According to DFT-PBEsol, a lead-on-aluminum substitution in Ti₂AlC MAX phase (dopant: Pb, 5.56%) has a DOS near E_F (about ±0.4 eV) of 0.400 states/eV per atom.
At the DFT-PBEsol level, neutral antisite tantalum on the platinum sublattice in tetragonal TaPt [P4/nmm] (supercell of 32 atoms) shows a DOS near E_F (about ±0.4 eV) of 0.617 states/eV per atom.
At the SOGGA level, Fe3Ge [Pm-3m] shows a DOS near E_F (about ±0.4 eV) of 0.966 states/eV per atom, a spin polarization near E_F of -46.27 % and a largest local magnetic moment (spin contribution) of 2.212 μ_B. When Fe3Ge (Pm-3m) is measured, the ordered moment is 2.2 μB (for Fe, magnetization and Mossbauer spectroscopy).
According to r²SCAN+SOC, tetragonal W₂Rh₉Ga [P4/mmm] has a DOS near E_F (about ±0.4 eV) of 0.645 states/eV per atom.
According to DFT-PBEsol, triclinic Ti₇VC₂N₆ [P1] has a DOS near E_F (about ±0.4 eV) of 0.397 states/eV per atom.
According to DFT-r2SCAN, Ba2NiO4 [I4/mmm] has a DOS near E_F (about ±0.4 eV) of 0.925 states/eV per atom.
At the BEEF-vdW level, a neutral magnesium vacancy (14-fold site) in tetragonal Mg₃Pd₄Al [I4/mmm] (supercell of 32 atoms) shows a DOS near E_F (about ±0.4 eV) of 0.374 states/eV per atom.
At the DFT-HSE06 level, a niobium-on-silicon substitution in alpha-Ti₃C₂Si (1/8 substitution) shows a DOS near E_F (about ±0.4 eV) of 0.286 states/eV per atom.